DFT results

Be₃La₂Sb₄ (P6̄m2) / PBEsol / formation energy -0.26 eV per atom
BaSc2TiO6 (R32), at 5 GPa / MACE-MPA-0 (machine-learned potential) / volume 13.0 Å³ per atom
MoMn₄BP (Cmc2₁) / PBE / lattice constant a 10.25 Å / lattice constant b 7.969 Å / lattice constant c 7.596 Å
WMoTe4 (P-6m2) / GLLB-SC / calculated smallest direct gap 1.203 eV
AuCd (P6̄m2) / PBEsol / volume 18.3 Å³ per atom [lab value: AuCd (Pm-3m): volume = 18.30 Å³/atom (diffraction)]
TaW₃ (P2/m) / EAM (force field) / bulk modulus 278 GPa
SrTiO₃ (P4mm) / r²SCAN+rVV10 / calculated band gap 2.28 eV [lab value: SrTiO3 (Pm-3m): band gap = 3.2 eV (bulk)]
TaTe₂ (P6₃/mmc) / PBE+D3(BJ) / formation energy -0.32 eV per atom
V₃Re₇ (P3m1) / PBEsol / density of states within about 0.2 eV of the Fermi level 1.276 states/eV per atom
4H-Ge (P6₃/mmc), +2.4% equibiaxial strain in (0001) / GFN1-xTB (tight binding) / lowest optical phonon at the zone centre (negative if imaginary) 42.45 cm⁻¹
Cs2AgSbCl6 double perovskite (Fm-3m), +1.8% shear strain between [110] and [001] / PBEsol / calculated smallest direct gap 2.231 eV
Sr₂HfRuO₆ (I4/m) / PBE / formation energy -2.62 eV per atom